DFT results

B3 BeTe by revPBE -> elastic constant C33 92.6 GPa, elastic constant C44 47.8 GPa, elastic constant C66 47.8 GPa
MgCr2O4 [Fd-3m] by r²SCANh -> computed band gap 4.20 eV [lab value: MgCr2O4 (Fd-3m): band gap 3.1 eV (nanostructure)]
scheelite-type EuWO4 by HSE06+D3 (remark: D3 may have made this false) -> static permittivity 9.4 [lab value: static permittivity 7.3 (scheelite type, at 450 kHz)]
LBO (LiB3O5) [Pna21], on the r2SCAN structure by QSGW with the vertex -> computed least direct gap 11.22 eV [lab value: band gap 7.75 eV (298 K, direct)]
triclinic AgPd(IO3)3 [P-1] by PBE+D3 -> volume 15.6 Å³ per atom [lab value: volume 15.61 Å³/atom (173 K, diffraction)]
orthorhombic CsPbBr3 by HSE06 -> static permittivity 31.0 [lab value: static permittivity 20.5 (MHz dielectric measurement)]
perovskite BaSnO3 by r²SCAN+rVV10 -> elastic constant C33 304 GPa, elastic constant C44 106 GPa, elastic constant C66 106 GPa
tetragonal CeC2 [I4/mmm] by HSEsol (remark: in its own antiferromagnetic order) -> net moment 0.00 μB per atom
orthorhombic Na2SiO3 [Cmc21] by PBEsol -> volume 12.9 Å³ per atom [lab value: volume 12.58 Å³/atom (diffraction)]
spinel ZnCr2O4 by HSE06+D3 -> computed band gap 4.62 eV
iseite (Mn2Mo3O8) by HSE06+D3 (remark: D3 may have made this false) -> lattice constant a 5.726 Å, lattice constant c 10.214 Å [lab value: a = 5.795, c = 10.265 Å (12 K, X-ray powder diffraction)]
zinc-blende AlAs [F-43m] by r²SCANh -> computed least direct gap 3.15 eV [lab value: smallest direct gap 2.95 eV (cubic)]
cubic TaN, geometry optimized with r2SCAN by RPA -> energy of formation -0.94 eV per atom [lab value: TaN (phase not stated): formation enthalpy -243.3 kJ/mol (298 K)]
pyrophanite (MnTiO3) [R-3] by HSEsol (remark: the highest of several in any direction) -> LO phonon at Γ 776 cm⁻¹
SbSeI [Pnma] by RPBE (remark: it relaxed far from the starting structure) -> energy of formation -0.32 eV per atom [lab value: formation enthalpy -22.3 kcal/mol, or -0.322 eV/atom (vapour pressure measurement)]
cubic Mg2Si by r2SCAN -> volume 21.2 Å³ per atom [lab value: volume 21.34 Å³/atom (diffraction)]
BaV2O5(SeO3) [Pnma] by vdW-DF3-opt2 -> computed least direct gap 1.89 eV [lab value: band gap 2.13 eV (powder, UV-vis diffuse reflectance)]
hexagonal Ce3Al [P63/mmc] by optB86b-vdW -> lattice constant a 6.678 Å, lattice constant c 5.170 Å [lab value: a = 7.05, c = 5.462 Å (α, A3)]
tetragonal LiAlO2 [P41212] by optB88-vdW -> lattice constant a 5.192 Å, lattice constant c 6.275 Å [lab value: a = 5.169, c = 6.268 Å (γ)]
huebnerite MnWO4 by vdW-DF2 -> spin moment of Mn 4.00 μB [lab value: ordered moment 4.6 μB (for Mn, at a low temperature, by neutron powder diffraction, on a polycrystal)]
cubic YbAs [Fm-3m] by LDA -> energy of formation -1.22 eV per atom [lab value: formation enthalpy -61.8 kcal/mol (NaCl structure)]
rock-salt EuSe [Fm-3m] by PBE+D3 -> lattice constant a 6.010 Å [lab value: a = 6.17 Å (rock-salt)]
half-Heusler HfCoSb by HSE06 -> lattice constant a 6.008 Å [lab value: a = 6.038 Å]
orthorhombic PdS2 [Pbca] by BLYP (remark: it relaxed far from the starting structure) -> lattice constant a 5.600 Å, lattice constant b 5.692 Å, lattice constant c 15.832 Å [lab value: a = 5.46, b = 5.541, c = 7.531 Å (diffraction, on the paper's own axes)]
scheelite-type PbMoO4 by r²SCAN0 -> static permittivity 32.4 [lab value: static permittivity 34 (along a, 297.5 K)]
barite-type PbSO4 by SCAN -> volume 13.1 Å³ per atom
monoclinic KYbSiS4 [P21], geometry optimized with r2SCAN by HSE06 -> computed least direct gap 2.03 eV
jacobsite (MnFe2O4) by PBEsol+U (remark: on the crystal relaxed again in that, with a U of 3.5 eV on Fe and 3.9 eV on Mn) -> static permittivity 19.4 [lab value: static permittivity 9.3 (polycrystal, 298 K)]
hexagonal Ce3Ga3Ge2O10S3 [P-62c] by BLYP -> volume 16.7 Å³ per atom
gray As by optB88-vdW -> lattice constant a 3.806 Å, lattice constant c 11.002 Å [lab value: a = 3.76, c = 10.55 Å (α (A7), hexagonal axes)]
tetragonal SrMg3SiN4 [I41/a], geometry optimized with r2SCAN by HSE06 with spin-orbit coupling -> computed least direct gap 4.11 eV
Li2SiO3 [Cmc21] by HSE06+D3 -> lattice constant a 9.238 Å, lattice constant b 5.292 Å, lattice constant c 4.605 Å [lab value: a = 9.36, b = 5.395, c = 4.675 Å (diffraction, on the paper's own axes)]